monoclinic BaZnCdGa2 (space group C2) by SOGGA11 -> D(E) averaged from about 0.4 eV below to about 0.4 eV above E_F 0.439 states/eV per atom
tetragonal SrMg4 (space group I4/m), (110)-oriented surface, 20.3 Å film by HISS -> work function Φ 3.7 eV
orthorhombic RhGeTe (space group Pbca) by r2SCAN -> calculated band-gap energy 0.4 eV
hexagonal close-packed Ru, beryllium substitutional (Be_Ru), 1 in 36 by PBEsol+DMFT -> largest long-lived d-shell local moment in the paramagnetic state 0.108 μB, maximum equal-time d-shell moment 1.586 μB
tetragonal Ni5Cu2Ga (space group I4/mmm), neutral gallium vacancy (V_Ga), 32-atom cell, from the pure elements by PET-OMat-S (machine-learned potential) -> formation energy 3.0 eV
orthorhombic Ba2AuSe (space group Pmmn), (010)-oriented surface, 13.1 Å film by HSEsol (remark: doubtful: it includes the strain energy of another functional's geometry) -> surface energy σ 0.4 J/m2
orthorhombic Ca5Zn2Al (space group Fmmm), mercury atom occupying a zinc lattice site (Hg_Zn), 1 in 8 by r2SCAN -> energy of substitution -0.7 eV
Zr2Al3 (space group Fdd2) by PET-OMat-S (machine-learned potential) -> ΔE_f -0.5 eV/atom; vs experiment: formation enthalpy = -298 kJ/mol (orthorhombic Al3Zr2 type (oF40), 298 K, solution calorimetry in liquid Al)
TiIr2Cu (space group P4/mmm), neutral Ti vacancy, 32-atom cell, from the pure elements by HSE06 (remark: doubtful: it includes the strain energy of another functional's geometry) -> formation energy 5.3 eV
monoclinic YbHO2 (space group P2_1/m) by r2SCAN -> K_0 132 GPa
Hf5In3 (space group P4/mmm), (110) surface, 6.5 Å film by HSE06 (remark: doubtful: it includes the strain energy of another functional's geometry) -> surface energy σ 1.7 J/m2
monoclinic HfSnS4 (space group C2/c) by rVV10 -> harmonic mean of the directional hole effective masses 0.581 m_0, modulus of rigidity (Hill average) 19.92 GPa, Hill-averaged Young's modulus 50.42 GPa, Poisson's ratio from the Hill-averaged bulk and shear moduli 0.265
hexagonal Co3Ni2Ag (space group P-6m2) by PBEsol -> net magnetization 1.0 μ_B/atom
Zn2PN3 (space group Cmc21) by WC -> ΔE_f -0.6 eV/atom
orthorhombic Mg4La2PtCu (space group Amm2), (010)-oriented surface, 6.5 Å film by r2SCAN -> calculated band-gap energy 0.0 eV
Si2Se, sheet by optPBE-vdW -> CBM depth below vacuum 4.7 eV
monoclinic YGa3 (space group C2/m), neutral yttrium antisite on the gallium site (Y_Ga) (10-fold site), 36-atom cell by r2SCAN -> D(E) averaged from about 0.4 eV below to about 0.4 eV above E_F 0.341 states/eV per atom
orthorhombic Ge2N2O (space group Cmc2_1), platinum atom occupying a germanium lattice site (Pt_Ge), 1 in 12 by r2SCAN -> lattice constant a 9.406 Å, lattice parameter b 5.795 Å, cell length c 5.115 Å, average distance from the impurity site to the 4 nearest atoms 1.977 Å, per-atom volume change ΔV/V_0 0.837 %
tetragonal BaLaFeO4 (space group I4mm), neutral native barium interstitial (Ba_i), 35-atom cell by r2SCAN -> D(E) averaged from about 0.4 eV below to about 0.4 eV above E_F 0.190 states/eV per atom, spin polarisation near the Fermi level -64.22 %, net spin magnetic moment per cell 21.42 μB, maximum spin magnetic moment on a single atom 3.646 μB
rhombohedral LiInPb2O6 (space group R3), tin atom occupying an indium lattice site (Sn_In), 1 in 4 by SCAN+rVV10 (remark: doubtful: it includes the strain energy of another functional's geometry) -> energy of substitution -0.6 eV
tetragonal Sc2CoAl8 (space group P4/mmm), titanium atom occupying a scandium lattice site (Ti_Sc), 1 in 8 by r2SCAN -> lattice constant a 4.082 Å, cell length c 10.70 Å, average distance from the impurity site to the 12 nearest atoms 2.849 Å, per-atom volume change ΔV/V_0 -0.916 %
rhombohedral Fe2CoNi2 (space group R-3m), (10-11)-oriented surface, 8.5 Å film by PET-OMat-S (machine-learned potential) -> surface energy σ 2.4 J/m2
rhombohedral Mg3Ni5O8 (space group R-3m), chromium atom occupying a nickel lattice site (Cr_Ni) (site 1 of 3), 1 in 10 by r2SCAN (remark: not the ground state) -> lattice constant a 5.939 Å, cell length c 14.46 Å, average distance from the impurity site to the 6 nearest atoms 2.019 Å, per-atom volume change ΔV/V_0 0.328 %
La6CSb2, (111) film, about 12 Å thick (on the ordered crystal's own axes), with Y for the outermost La by PBEsol+SOC -> work function Φ 3.5 eV
HfSn3S4Se4 (space group P1), Br substituting for S (site 1 of 3), 1 in 12 by r²SCAN+D3(BJ) -> lattice constant a 6.532 Å, lattice parameter b 7.222 Å, cell length c 7.208 Å, average distance from the impurity site to the 3 nearest atoms 2.895 Å, per-atom volume change ΔV/V_0 1.688 %
Ti4RuCoCu2 (space group P4mm), neutral Co-on-Ti antisite (next to 1 Co, 5 Cu and 8 Ti), 32-atom cell, from the pure elements by r2SCAN -> formation energy 0.8 eV
tetragonal PdSi3P4 (space group I-42m), arsenic atom occupying a silicon lattice site (As_Si) (site 1 of 2), 1 in 12 by MACE-MPA-0 (machine-learned potential) -> energy of substitution 1.1 eV
tetragonal CrIr2Rh (space group I4/mmm) by OFR2 -> calculated band-gap energy 0.0 eV
trigonal BaBr2 (space group P31m) by CAM-B3LYP -> calculated largest energy gap near the Fermi level 7.993 eV, calculated electronic gap between occupied and empty levels 7.993 eV
Sc2NO (space group R-3m) by PBEsol -> D(E) averaged from about 0.4 eV below to about 0.4 eV above E_F 0.254 states/eV per atom
trigonal ordered In0.625Ga0.375Se0.625S0.375 (space group P3m1), mercury atom occupying a gallium lattice site (Hg_Ga) (site 2 of 3), 16.7% Hg by PBEsol -> calculated electronic gap between occupied and empty levels 0.000 eV
monoclinic La6AuGa (space group C2/m), germanium atom occupying a gallium lattice site (Ge_Ga), 1 in 4 by PBEsol -> energy of substitution -0.5 eV